rock salt TaC, at a pressure of 16 GPa; GGA-PBEsol; density of electronic states g(E) within roughly 0.2 eV on either side of the Fermi level: 0.298 states/eV per atom; average band velocity magnitude at EF: 9.944 10⁵ m/s; intraband plasma frequency ωp (isotropic average): 8.533 eV; directionally averaged resistivity–mean free path product: 6.768 10⁻¹⁶ Ω m²; vs experimental value: TaC (Fm-3m) at ambient pressure: plasma energy = 7.9 eV (fit to optical phase data)
cubic ScCu2Al (Fm-3m, No. 225); DFT-LDA; density of electronic states g(E) within roughly 0.2 eV on either side of the Fermi level: 0.380 states/eV per atom; average band velocity magnitude at EF: 5.675 10⁵ m/s
hcp Re, at a pressure of 6 GPa; GGA-PBEsol; density of electronic states g(E) within roughly 0.2 eV on either side of the Fermi level: 0.831 states/eV per atom; average band velocity magnitude at EF: 5.644 10⁵ m/s
trigonal Zr2HfN3 (P-3m1, No. 164), at the lattice parameters of Zr2TiN3; WC; density of electronic states g(E) within roughly 0.2 eV on either side of the Fermi level: 0.279 states/eV per atom
cubic RuCu2Al (Fm-3m, No. 225), at the lattice parameters of ZrCu2Al; r²SCAN; density of electronic states g(E) within roughly 0.2 eV on either side of the Fermi level: 0.695 states/eV per atom; average band velocity magnitude at EF: 3.462 10⁵ m/s; intraband plasma frequency ωp (isotropic average): 4.351 eV; directionally averaged resistivity–mean free path product: 10.98 10⁻¹⁶ Ω m²
AlB2-type MgB2 (P6/mmm); r²SCAN; density of electronic states g(E) within roughly 0.2 eV on either side of the Fermi level: 0.218 states/eV per atom; average band velocity magnitude at EF: 8.697 10⁵ m/s; intraband plasma frequency ωp (isotropic average): 7.079 eV; basal-plane Drude plasma energy ħω_p: 7.247 eV; bare c-axis plasma frequency ωp,c: 6.730 eV; directionally averaged resistivity–mean free path product: 9.319 10⁻¹⁶ Ω m²; vs experimental value: plasma energy = 6.3 eV (roughly, along c, from the spectral weight below 1.7 eV, at room temperature, by ellipsometry and reflectivity, on a single crystal), plasma energy = 6.3 eV (in the basal plane, 295 K, ellipsometry and reflectivity)
rhombohedral HfTaC (R3m, No. 160); DFT-LDA; density of electronic states g(E) within roughly 0.2 eV on either side of the Fermi level: 0.597 states/eV per atom; average band velocity magnitude at EF: 4.199 10⁵ m/s
C15 HfNi2 (Fd-3m); WC; density of electronic states g(E) within roughly 0.2 eV on either side of the Fermi level: 0.646 states/eV per atom
hexagonal LaHg2 (P6/mmm, No. 191); GGA-PBEsol; density of electronic states g(E) within roughly 0.2 eV on either side of the Fermi level: 0.696 states/eV per atom; average band velocity magnitude at EF: 5.545 10⁵ m/s; modulus of rigidity (Hill average): 28.62 GPa; isotropic Young's modulus in the Voigt–Reuss–Hill (VRH) scheme: 74.34 GPa; elastic tensor component C11: 137.7 GPa; elastic tensor component C12: 54.29 GPa
CaCu5 (P6/mmm); DFT-LDA; density of electronic states g(E) within roughly 0.2 eV on either side of the Fermi level: 0.447 states/eV per atom
Ga (Cmce), at 20 GPa; GGA-PBEsol; density of electronic states g(E) within roughly 0.2 eV on either side of the Fermi level: 0.140 states/eV per atom; intraband plasma frequency ωp (isotropic average): 5.944 eV; directionally averaged resistivity–mean free path product: 17.90 10⁻¹⁶ Ω m²
Ca3NTl (Pm-3m); vdW-DF-cx; density of electronic states g(E) within roughly 0.2 eV on either side of the Fermi level: 0.658 states/eV per atom